DFT results

We ran DFT (PBEsol) on CaMgGe (#194) and found that its DOS within ~0.2 eV of E$_{F}$ is 0.144 states/eV per atom, its polycrystalline shear modulus in the Voigt-Reuss-Hill approximation is 34.80 GPa, its Young's modulus (Voigt–Reuss–Hill average) is 82.88 GPa, its elastic constant C$_{11}$ is 111.6 GPa, its elastic constant C$_{12}$ is 38.10 GPa and its elastic constant C$_{13}$ is 25.45 GPa. We ran r2SCAN+D3(BJ)-ATM on ordered Hf$_{0.25}$Zr$_{0.75}$O$_{2}$ (#21) (remark: doubtful) and found that its harmonic average of the effective mass of holes over crystal directions is 1.164 m_e. We ran HSE06 hybrid DFT on ordered Mg$_{0.25}$Cd$_{0.75}$Te (#156) (uniaxial [1$\bar{1}$00] strain of +1%) (remark: without LO-TO splitting) and found that its ω$_{max}$(Γ) is 257 cm⁻¹. When Hf$_{2}$NiIr (#225) is calculated with HSE06 hybrid DFT, the theoretical band gap E$_{g}$ is 0.00 eV. When TiNb$_{2}$Mo (#225) is calculated with DFT-LDA, the softest optical mode frequency at q = 0 (negative if unstable) is 170.3 cm⁻¹. When CdZnSi$_{2}$P$_{4}$ (#82) is calculated with HSE06 hybrid DFT, the electron band mass is 0.38 m_e. When W2Nb2CN (P3m1) is calculated with r2SCAN meta-GGA, the atomic volume is 13.1 Å³/atom. We ran DFT-LDA on TiRhAg2 (I4/mmm) (at 4.5 GPa) and found that its atomic volume is 14.5 Å³/atom. When In2AlNSb2 (P3m1) (at 6 GPa) is calculated with r2SCAN-L, the atomic volume is 23.8 Å³/atom. We ran r2SCAN meta-GGA on Sr$_{3}$Ca$_{3}$PbS$_{8}$ (#166) (remark: without LO-TO splitting) and found that its ω$_{max}$(Γ) is 267 cm⁻¹. We ran rSCAN on NaInHfF$_{6}$ (#149) and found that its theoretical band gap E$_{g}$ is 4.57 eV. When Mg4ZnAl (I422) is calculated with DFT-LDA, the enthalpy of formation is 0.00 eV atom⁻¹. When defect stannite cadmium indium telluride is calculated with PET-OMAD-S+D3(BJ) (machine-learned potential), the atomic volume is 32.4 Å³/atom. When CdIn2Te4 (I-4) is measured, the volume is 34.10 Å³/atom (diffraction). When Ba$_{2}$LaZrO$_{6}$ (#12) (P = 12 GPa) is calculated with PET-MAD-S 1.6 (machine-learned potential), the atomic volume is 15.2 Å³/atom. When Rb$_{2}$CuAuC$_{4}$ (#47) is calculated with r2SCAN meta-GGA (remark: without LO-TO splitting), the ω$_{max}$(Γ) is 2037 cm⁻¹. When Sc$_{2}$S$_{2}$Se (#166) is calculated with vdW-DF-cx (remark: without LO-TO splitting), the ω$_{max}$(Γ) is 352 cm⁻¹. When strontium superoxide (#10) is calculated with DFT-LDA, the atomic volume is 13.6 Å³/atom. When PbSn (#166) (uniaxial [1$\bar{1}$00] strain of -3%) is calculated with PET-OMat-S (machine-learned potential), the E$_{strain}$ is 3.654 meV/atom and the uniaxial tensile stress (negative in compression) is -1.018 GPa. When SrPdH$_{6}$ (#166) is calculated with revPBE0, the theoretical band gap E$_{g}$ is 3.47 eV. We ran DFT (PBEsol) on Rb$_{2}$CuBi (#63) and found that its θ$_{D}$ from the mean sound velocity is 111.0 K. We ran HSE06 hybrid DFT on ordered Mg$_{0.2}$Cd$_{0.8}$O (#87) (+2% isotropic strain within the (100) plane) and found that its theoretical minimum direct energy gap is 2.467 eV, its E$_{strain}$ is 6.075 meV/atom and its average in-plane stress (σ$_{xx}$ + σ$_{yy}$)/2 (tensile > 0) is 3.768 GPa. When SnPtSe$_{4}$ (#74) is calculated with DFT (PBEsol) (remark: doubtful: the gap is so narrow that the bands may be inverted), the harmonic average of the effective mass of holes over crystal directions is 0.481 m_e. When LiTaIrAl (#216) (+3% isotropic strain within the (001) plane) is calculated with r2SCANh, the theoretical minimum direct energy gap is 1.860 eV. When NbNi$_{2}$ (#71) is calculated with r2SCAN meta-GGA, the DOS within ~0.2 eV of E$_{F}$ is 0.694 states/eV per atom, the average Fermi velocity is 3.796 10⁵ m/s, the polycrystalline shear modulus in the Voigt-Reuss-Hill approximation is 39.54 GPa, the Young's modulus (Voigt–Reuss–Hill average) is 108.6 GPa, the ν (Hill average) is 0.374 and the polycrystalline longitudinal sound velocity is 4.649 km/s.